First-principles data

Cs2ErInBr6 [P21/c, No. 14] by the Hubbard-I limit (on PBEsol, with multiplets scaled to measurement) → valence of the f ion in the Hubbard-I limit 3, energy cost of promoting an electron from the occupied bands into the f states within Hubbard-I 3.5 eV